Calculated properties

## H1 I1 K2 (space group P4/mmm), external pressure of 1 GPa
DFT (PBEsol) results
orientationally averaged effective hole mass (harmonic average): 0.742 mₑ

## tantalum(III) nitride (TaN) (space group P6_3/mmc)
r2SCAN+rVV10 results
cell volume per atom: 10.7 Å^3/atom
experimental value: volume 9.89 Å³/atom (diffraction)